MgLu2Zn (P4/mmm), on the lattice of MgLa2Zn by DFT (PBEsol) (remark: without LO-TO splitting) -> highest zone-center phonon 163 cm⁻¹
SbAsN₆ (R3, No. 146), uniaxial strain ∥ [112̄0]: +1% by r2SCAN meta-GGA (remark: without LO-TO splitting) -> highest zone-center phonon 893 cm⁻¹
LaSb2O4I (P4/mmm) by r2SCAN meta-GGA (remark: without LO-TO splitting) -> highest zone-center phonon 511 cm⁻¹
ZrAl₂ (P6/mmm, No. 191), uniaxial strain ∥ [11̄00]: -3% by DFT (PBEsol) (remark: without LO-TO splitting) -> highest zone-center phonon 439 cm⁻¹
Na2VI3F (Immm) by r2SCAN meta-GGA (remark: without LO-TO splitting) -> highest zone-center phonon 414 cm⁻¹
MgInAl (Imma) by DFT (PBEsol) (remark: without LO-TO splitting) -> highest zone-center phonon 392 cm⁻¹
WC-type NbN, uniaxial strain ∥ [112̄0]: -1% by HSE06 hybrid DFT (remark: without LO-TO splitting) -> highest zone-center phonon 565 cm⁻¹
HfSeH₂ (R3m, No. 160) by BLYP (remark: without LO-TO splitting) -> highest zone-center phonon 1319 cm⁻¹
L12 PtPd₃ (Pm3̄m, No. 221), (001) plane strained biaxially by -2% by DFT-LDA (remark: without LO-TO splitting) -> highest zone-center phonon 248 cm⁻¹
Ir₄Tl₄AlB (C2/m, No. 12) by PET-OMAD-S (machine-learned potential) (remark: without LO-TO splitting) -> highest zone-center phonon 665 cm⁻¹
Cd3ZnS3Te (P3m1), +1.5% biaxial strain in the (0001) plane by DFT (PBEsol) (remark: without LO-TO splitting) -> highest zone-center phonon 311 cm⁻¹
MnCo₂FeN (P4/mmm, No. 123) by r2SCAN meta-GGA (remark: without LO-TO splitting) -> highest zone-center phonon 676 cm⁻¹
MgCdS2 (P3m1), -3% uniaxial strain along [1-100], other dimensions held by CHGNet 0.3.0+D3(BJ) (machine-learned potential) (remark: without LO-TO splitting) -> highest zone-center phonon 300 cm⁻¹
Rb4Na2PAs (P-6m2) by PET-MAD-S 1.6 (machine-learned potential) (remark: without LO-TO splitting) -> highest zone-center phonon 162 cm⁻¹
Li2BaCaBi2 (P-3m1) by DFT (PBEsol) (remark: without LO-TO splitting) -> highest zone-center phonon 350 cm⁻¹
Ga₂AlSb₃ (P3m1, No. 156) by MACE-MPA-0 (machine-learned potential) (remark: without LO-TO splitting) -> highest zone-center phonon 286 cm⁻¹
Mg₂Zn₂STe₃ (Pmm2, No. 25) by MACE-MPA-0 (machine-learned potential) (remark: without LO-TO splitting) -> highest zone-center phonon 309 cm⁻¹
β-cristobalite SiO2 (I-42d), +4.5% biaxial strain in the (110) plane by Tersoff (force field) (remark: without LO-TO splitting) -> highest zone-center phonon 1195 cm⁻¹; vs observed: unstrained SiO2 (P42/mnm): highest zone-centre phonon = 966.2 cm⁻¹ (Raman)
CdSn₂As₂ (R3̄m, No. 166), +4.5% shear, axes [112̄0] and [11̄00] by DFT-LDA (remark: without LO-TO splitting) -> highest zone-center phonon 180 cm⁻¹
HfZrMo₄ (F4̄3m, No. 216) by HSE06 hybrid DFT (remark: without LO-TO splitting) -> highest zone-center phonon 331 cm⁻¹
K2AlF6 (P-3m1) by WC (remark: without LO-TO splitting) -> highest zone-center phonon 570 cm⁻¹
HfTaNi₄Si₄ (Cmmm, No. 65), pressure: 20 GPa by r2SCAN meta-GGA (remark: without LO-TO splitting) -> highest zone-center phonon 622 cm⁻¹
hexagonal WSi₂ (P6₂22, No. 180), uniaxial strain ∥ [112̄0]: -0.8% by PET-MAD-S 1.6 (machine-learned potential) (remark: without LO-TO splitting) -> highest zone-center phonon 431 cm⁻¹; vs observed: WSi2 (I4/mmm): highest zone-centre phonon = 450 cm⁻¹ (film, Raman scattering)
WCuAl (P3112) by DFT (PBEsol) (remark: without LO-TO splitting) -> highest zone-center phonon 363 cm⁻¹
Mn2BiS (R-3m) by DFT (PBEsol) (remark: without LO-TO splitting) -> highest zone-center phonon 318 cm⁻¹
TaNb2V2Mo (Cmmm) by r2SCAN meta-GGA (remark: without LO-TO splitting) -> highest zone-center phonon 226 cm⁻¹
hexagonal Ga₂S₃ by r2SCAN meta-GGA (remark: without LO-TO splitting) -> highest zone-center phonon 406 cm⁻¹; vs observed: Ga2S3 (Cc): highest zone-centre phonon = 407 cm⁻¹ (powder, Raman scattering)
TiZrInGa (P4mm, No. 99) by DFT (PBEsol) (remark: without LO-TO splitting) -> highest zone-center phonon 251 cm⁻¹
Nb₅Cr (Cmmm, No. 65), pressure: 10 GPa by r2SCAN meta-GGA (remark: without LO-TO splitting) -> highest zone-center phonon 263 cm⁻¹
GeSi5 (Imm2) by r2SCAN meta-GGA (remark: without LO-TO splitting) -> highest zone-center phonon 508 cm⁻¹
CsK3H4 (I4/mmm), at 3 GPa by r2SCAN meta-GGA (remark: without LO-TO splitting) -> highest zone-center phonon 853 cm⁻¹
TiAg₃ (P6₃/mmc, No. 194), (0001) plane strained biaxially by -1% by r2SCAN meta-GGA (remark: doubtful; without LO-TO splitting) -> highest zone-center phonon 204 cm⁻¹